crystal	space group	system	functional	remark	result	measured
θ-CuGa₂	P4/mmm, no. 123	neutral gallium self-interstitial, gallium-rich, 24 atoms/cell	LDA	doubtful: it includes the strain energy of another functional's geometry	formation energy E_f 1.33 eV	-
(100) YSc₄N₅ surface	C2/m, no. 12	t_film = 18.8 Å	PBE	-	EA 3.51 eV	-
TaWMoS₆	P3m1, no. 156	-	r²SCAN+D3(BJ)	-	density of states N(E) averaged over approximately E_F ± 0.4 eV 0.229 states/eV per atom	-
Cs₅RbCl₆	P3̄m1, no. 164	sulfur substitutional on chlorine (site 3 of 3), 1 of 18 replaced	r²SCAN+D4	doubtful: it includes the strain energy of another functional's geometry	energy of substitution 3.63 eV	-
(001) Pb₃S₂Se surface	Immm, no. 71	t_film = 6.3 Å	LDA	doubtful: it includes the strain energy of another functional's geometry	surface formation energy 0.85 J m-2	-
(110) RuCoAl₂ surface	P4/mmm, no. 123	t_film = 8.2 Å	LDA	-	workfunction 5.05 eV	-
LuTiB₂O₆	R3̄, no. 148	-	PBE	-	maximum site-projected spin moment 0.879 μB; ΔH_mix relative to LuBO₃ (R3̄c) and TiBO₃ (R3̄c) 13.22 meV per atom	-
(100) Pd₂GeSi surface	Pmn2₁, no. 31	t_film = 3.4 Å	PBEsol	doubtful: it includes the strain energy of another functional's geometry	surface formation energy 1.39 J m-2	-
3R-moly disulfide	R3m, no. 160	2D sheet, 5-layer	PBEsol	-	calculated band gap 0.74 eV	-
(001) Zn₂As₃I surface	C2/c, no. 15	t_film = 15.4 Å	PBE	-	surface formation energy 0.65 J m-2	-
MgPb₄SnSe₄S₂	P2/m, no. 10	-	PET-OMAD-S (machine-learned potential)	-	arithmetic mean of the Voigt and Reuss shear moduli 25.86 GPa; E_Hill 66.63 GPa; maximum zone-centre vibrational frequency of the computational cell 212.1 1/cm	-
(110) SiGeO₄ surface	I4₁md, no. 109	t_film = 8.6 Å	PBEsol	-	EA 5.47 eV	-
(001) Mo₄GaS₈ surface	F4̄3m, no. 216	t_film = 9.8 Å	PBE	-	density of states N(E) averaged over approximately E_F ± 0.2 eV 0.308 states/eV per atom; DOS spin polarization near E_F -6.15 %; maximum site-projected spin moment 0.143 μB	-
NaCl-type magnesium selenide	-	antimony substitutional on selenium, 1 of 16 replaced	PET-MAD-S 1.6 (machine-learned potential)	-	energy of substitution 3.59 eV	-
Li2ZrMoO6	R-3	-	LDA	without LO-TO splitting	highest phonon wavenumber at q = 0 (without LO–TO splitting) 870 1/cm	-
W₃MoS₇Se	P3m1, no. 156	neutral vacancy on the tungsten sublattice (site 3 of 3), relative to the pure elements, supercell of 48 atoms	SCAN	doubtful: it includes the strain energy of another functional's geometry	formation energy E_f 6.25 eV	-
BaScGeSi	-	(010)-oriented slab, slab thickness of about 8 Å, indexed in the ordered cell, Ge atoms nearest the surface replaced with Pb	PW91	-	density of states N(E) averaged over approximately E_F ± 0.2 eV 0.787 states/eV per atom	-
zabuyelite (dilithium carbonate)	-	-	PBE	-	lattice parameter a 8.373 Å; b 5.016 Å; unit-cell parameter c 6.320 Å; density ρ 2.025 g/cm3; mean nearest-neighbour distance 1.500 Å; angle between the a and c axes of the conventional cell 114.1 deg	a = 8.345, b = 4.975, c = 6.16 Å (4 K, neutron powder diffraction, on the paper's own axes), density 2.11 g/cm³ (monoclinic)
Al4C	R-3m	-	PBE+D3	doubtful: it includes the strain energy of another functional's geometry	heat of formation 0.37 eV/atom	-
Ta	Im-3m	(111) surface, 9.6 Å film	MACE-MPA-0 (machine-learned potential)	-	surface formation energy 2.65 J m-2	Ta (bcc, Im-3m): mean surface energy 2.8 J/m²
HfSiS	P4/nmm, no. 129	-	PBEsol	-	maximum zone-centre vibrational frequency of the computational cell 436.6 1/cm	-
(100) LiCuBr₂ surface	Pmn2₁, no. 31	t_film = 8.0 Å	PBE	-	EA 2.97 eV	-
(100) HfZr₄O₁₀ surface	I4/m, no. 87	t_film = 8.0 Å	PBE0@PBE	-	calculated band gap 3.13 eV	-
Rb₄FeSbCl₁₂	P4/mmm, no. 123	neutral antimony self-interstitial, 36-atom supercell	PBE	-	density of states N(E) averaged over approximately E_F ± 0.4 eV 0.211 states/eV per atom; DOS spin polarization near E_F -2.28 %; M_tot per cell 9.542 μB; maximum site-projected spin moment 3.778 μB	-